Q: What does DFT-PBEsol give for a (001)-oriented Hf2V2C3 surface [C2/m] (14.9 Å thick)?
A: The workfunction is 3.89 eV.

Task: estimate the DFT-PBEsol result for Mo2CoB2 [Immm].
Answer: atomic volume 10.0 Å^3/atom

Q: What does DFT-PBEsol give for K2Mg2CuAgSe4 [P-1]?
A: The Hill-averaged shear modulus G_H is 5.99 GPa, the Hill-averaged Young's modulus is 16.24 GPa, the ω_max(Γ) of the simulation cell is 335.0 cm^-1, the ν (Hill average) is 0.354, the longitudinal wave speed c_L in a polycrystal is 2.602 km s⁻¹ and the polycrystalline transverse sound velocity is 1.235 km s⁻¹.

Task: estimate the SCAN result for a nanosheet of HfTeHI [R3m] (2-layer).
Answer: electron effective mass m* 1.41 m_e

Q: What does WC+SOC give for Cr_Ge in A15-type V3Ge (x_Cr = 25%)?
A: The density of states within about 0.4 eV of the Fermi energy is 1.101 states/eV per atom.

Task: estimate the mBEEF result for ordered In0.5Al0.5P [Cm].
Answer: calculated width of the largest electronic gap close to E_F 2.127 eV and calculated electronic gap between occupied and empty levels 2.127 eV
Experiment gives In0.5Al0.5P (zincblende random alloy, F-43m) a smallest direct gap of 2.6 eV (film, low-temperature optical absorption).

Q: What does DFT-HSE06 give for a neutral V-on-Ru antisite (14-fold site) in V2MoRu3 [P4/mmm] (24-atom cell, from the pure elements) (remark: doubtful: it includes the strain energy of another functional's geometry)?
A: The formation energy E_f is -0.96 eV.

Q: What does DFT-PBEsol give for Hf_Co^0 in HfRh2Co [P4/mmm] (32-atom supercell, referenced to the pure elements) (remark: doubtful: it relaxed to a cell whose proportions differ from the given one's by over 8%)?
A: The formation energy E_f is -0.50 eV.

Task: estimate the SCAN result for YScS3 [Cmcm] (remark: doubtful: it includes the strain energy of another functional's geometry).
Answer: formation energy -2.37 eV atom⁻¹

Q: What does DFT-r2SCAN give for Sr substituting for K in K2NaMnCl6 [I4/m] (1 in 6)?
A: The total magnetization of the cell is 13 μB and the largest single-site spin moment (m_max) is 4.359 μB.

Task: estimate the MACE-MPA-0 (machine-learned potential) result for Hf6MoAl [I4/mmm].
Answer: formation energy -0.09 eV atom⁻¹

Q: What does r²SCAN+rVV10+SOC give for Pb_In (11-fold site) in BaAu4In6 [P-6m2] (site fraction 1/18) (remark: doubtful: it includes the strain energy of another functional's geometry)?
A: The substitution energy E_sub is 0.67 eV.

Task: estimate the HSE12s result for a (10-10)-oriented YSc2Al6 surface [P6/mmm] (6.7 Å thick) (remark: doubtful).
Answer: density of states within about 0.2 eV of the Fermi energy 0.536 states/eV per atom

Task: estimate the DFT-HSE06 result for a (100)-oriented KGeF3 surface [P21/m] (13.5 Å thick).
Answer: ionization energy 5.82 eV

Q: What does r²SCAN+SOC give for a (100)-oriented Ta5Au surface [Cmmm] (5.1 Å thick) (remark: doubtful: it includes the strain energy of another functional's geometry)?
A: The surface energy is 2.81 J m-2.

Q: What does DFT-r2SCAN give for H_i^0 in ordered Ga0.5Al0.5Bi [R3m] (28 atoms per supercell)?
A: The density of states within about 0.4 eV of the Fermi energy is 0.115 states/eV per atom.

Q: What does r²SCAN+rVV10 give for a (110)-oriented Pb6S5Te surface [P2/m] (7.3 Å thick)?
A: The ionization energy is 5.29 eV.

Q: What does HISS give for a (010)-oriented slab of PtAg3 (t_film ≈ 8 Å, surface ∥ parent {110}_cubic, outermost Ag → Au)?
A: The workfunction is 5.07 eV.

Task: estimate the DFT-HSE06 result for a (110)-oriented anti-post-perovskite V3PN surface (11.7 Å thick) (remark: doubtful: it includes the strain energy of another functional's geometry).
Answer: surface energy 2.29 J m-2

Q: What does PBEsol+DMFT give for Fe3PtNi4 [Cmmm]?
A: The maximum dynamically screened moment of a d shell in the paramagnetic state is 2.547 μB and the largest instantaneous d-electron local moment is 2.774 μB.

Q: What does MACE-MPA-0 (machine-learned potential) give for Ru5Pt3 [C2/m]?
A: The formation energy is 0.07 eV atom⁻¹.

Task: estimate the DFT-r2SCAN result for Hf4Mn [I4/m].
Answer: formation energy 0.02 eV atom⁻¹

Task: estimate the optB88-vdW result for Ge2STe [Pmc21] (remark: doubtful).
Answer: electron effective mass m* 0.22 m_e

Q: What does rev-vdW-DF2 give for Sn substituting for In (site 6 of 6) in In6Te2Se3S [P3m1] (1 in 18) (remark: doubtful)?
A: The total magnetization of the cell is 0.365 μB and the largest single-site spin moment (m_max) is 0.051 μB.